Within r2SCAN meta-GGA, Hg2PbSeTe2 in I4/mmm, #139 is found to have a density of 9.055 g/cm³, a mean distance to the nearest neighbour of 3.008 Å, a lattice constant a of 4.269 Å, a lattice constant c of 18.97 Å and a mean distance from the Hg site to its 6 nearest neighbours of 3.064 Å. Co2B in I4/mcm, #140 (ISPIN = 1) was studied in DFT-LDA (remark: doubtful: it includes the strain energy of another functional's geometry), where its energy relative to the ferromagnetic start equals 29.23 meV per Co atom. ordered KCaAs0.25P0.75 in I4mm, #107 was studied in GGA-PBEsol, where its volume equals 31.0 Å³/atom. FeSc2Mg in P4/mmm, #123 (ε_biax = +2% in the (001) plane, all other strains zero) was studied in GGA-PBEsol (remark: doubtful), where its mean Fermi velocity equals 3.140 10⁵ m/s. GaCuMg4 in I422, #97 (biaxial ε∥ = +1.6%, (110) plane) was studied in vdW-DF-cx, where its volume equals 19.6 Å³/atom. Within DFT-LDA, Al8Pt4IrAg in P2/m, #10 is found to have a density of states within about 0.4 eV of the Fermi level of 0.266 states/eV per atom. Within r2SCAN meta-GGA, Ga6As3P2Sb in Cm is found to have a shortest distance from As to its first shell of neighbours of 2.350 Å and a longest distance from As to its first shell of neighbours of 2.594 Å. In2Nb3Hf in P1, #1 (biaxial ε∥ = -1%, (001) plane) was studied in r2SCAN meta-GGA, where its lattice constant a equals 5.835 Å, its lattice constant b equals 5.839 Å, its lattice constant c equals 7.310 Å, its density equals 9.767 g/cm³, its mean distance to the nearest neighbour equals 2.864 Å and its shortest distance from Hf to its first shell of neighbours equals 2.893 Å. Within GGA-PBEsol, CdCu2SrSb2 in P-3m1, #164 is found to have an energy of formation of -0.31 eV/atom. Cs3SO4H in P-43m (+2% uniaxial strain along [111], other dimensions held) was studied in GGA-PBEsol, where its calculated band gap equals 2.57 eV. Sn2Cr in P6222, #180 (biaxial ε∥ = -1.5%, (0001) plane) was studied in HSE06 hybrid DFT, where its density of states within about 0.2 eV of the Fermi level equals 0.406 states/eV per atom, its spin polarisation near the Fermi level equals -15.02 % and its largest spin moment on one atom equals 3.673 μB. Within GGA-PBEsol, Al2InAs3 in Imm2, #44 (uniaxial strain ∥ [001]: +2%) is found to have a longest distance from As to its first shell of neighbours of 2.643 Å and a mean transverse strain of -0.664 %. In the lab, AlYO3 (P63/mmc) shows a volume of 12.34 Å³/atom (diffraction). YAP (AlYO3) was studied in PET-OMat-S (machine-learned potential), where its volume equals 10.4 Å³/atom. GaSc in Pnma, #62 (fixed ScSi cell) was studied in r2SCAN meta-GGA, where its mean distance to the nearest neighbour equals 2.601 Å and its mean distance from the Ga site to its 2 nearest neighbours equals 2.446 Å. AlNi6Ti in Pmm2, #25 (fixed TiCu6Al cell) was studied in DFT-LDA, where its calculated band gap equals 0.00 eV. PbSnCa2AsP in P4mm, #99 (biaxial ε∥ = +1%, (001) plane) was studied in HSE06 hybrid DFT, where its calculated band gap equals 0.00 eV.